| Formula | Space group | Functional | Remark | Total magnetic moment per atom [Bohr magnetons per atom] | experiment |
|---|---|---|---|---|---|
| K3Cr2P3S12 | P2_1/c | rev-vdW-DF2 | it relaxed far from the starting structure; in its own antiferromagnetic order | 0.00 | - |
| LuFe2O4 | R-3m | r2SCANh | in its own antiferromagnetic order | 0.00 | net moment = 0.414 μB/atom (a saturated moment, from the magnetisation) |
| NiSO4 | Cmcm | rVV10 | in its own antiferromagnetic order | 0.00 | - |
| cementite (Fe3C) | Pnma | r2SCAN+D3 | - | 1.73 | saturation moment per atom = 1.2 μB (cementite, 291 K, average per Fe atom at 18 C) |
| lawrencite (FeCl2) | - | r2SCAN+rVV10 | in its own antiferromagnetic order | 0.00 | saturation moment per atom = 1.467 μB (single crystal, in a saturating field, 4.2 K, saturation magnetisation above the metamagnetic transition) |
| cubic Laves phase HfCo2 | - | HSE06+D3 | - | 0.70 | - |
| EuIr2Si2 | I4/mmm | DFT-r2SCAN | in its own antiferromagnetic order | 0.00 | - |
| DyFeO3 orthoferrite | - | revPBE+D3 | in its own antiferromagnetic order; 4f moments left out | 0.00 | - |
| C40 TaSi2 | - | revPBE+D3 | - | 0.00 | - |
| cubic elpasolite Cs2KMnF6 | - | SCAN | - | 0.40 | - |
| Ti3SiC2 MAX phase | - | optB86b-vdW | - | 0.00 | - |
| fcc Pt | - | MS2 | - | 0.00 | - |
| La3Ni | Pnma | vdW-DF2 | - | 0.00 | - |
| α-TiPt | - | r2SCANh | in its own antiferromagnetic order | 0.00 | - |
| C15 LaRh2 | Fd-3m | revPBE+D3 | - | 0.00 | - |
| BaCoF4 | Cmc21 | revPBE+D3 | in its own antiferromagnetic order | 0.00 | - |
| Td-WTe2 | - | revPBE+D3 | - | 0.00 | - |
| Cu2CoSnS4 | I-42m | vdW-DF2 | in its own antiferromagnetic order | 0.00 | - |
| KV4O10 | Cmcm | r2SCAN0 | in its own antiferromagnetic order | 0.00 | - |
| Pd | Fm-3m | DFT-r2SCAN | - | 0.42 | - |
| KYbW2O8 | C2/c | revPBE+D3 | - | 0.08 | - |
| TiNiSb | F-43m | r2SCAN0 | in its own antiferromagnetic order | 0.00 | - |
| B2 CoAl | Pm-3m | optB86b-vdW | - | 0.00 | - |
| CeVO4 | I4_1/amd | DFT-PBE | - | 0.17 | - |
| Na7Co2O6 | C2/c | PBE+D3 | in its own antiferromagnetic order | 0.00 | - |
| infinite-layer LaNiO2 | - | r2SCANh | - | 0.01 | - |
| orthorhombic HoFeO3 | - | r2SCAN+rVV10 | in its own antiferromagnetic order; 4f moments left out | 0.00 | saturation moment per atom = 0.0082 μB (orthoferrite, in a saturating field, weak ferromagnetic moment of canted antiferromagnet) |
| Mo5Ge3 | P6_3/mcm | DFT-PBE | - | 0.00 | - |
| rock-salt EuS | - | vdW-DF-cx | - | 3.47 | saturation moment per atom = 3.44 μB (rock-salt) |
| Sc2Al | P6_3/mmc | BEEF-vdW | - | 0.09 | - |
| Mn7SiO12 | I41/acd | r2SCAN+rVV10 | - | 1.45 | - |
| MnNi | P4/mmm | rev-vdW-DF2 | in its own antiferromagnetic order | 0.00 | - |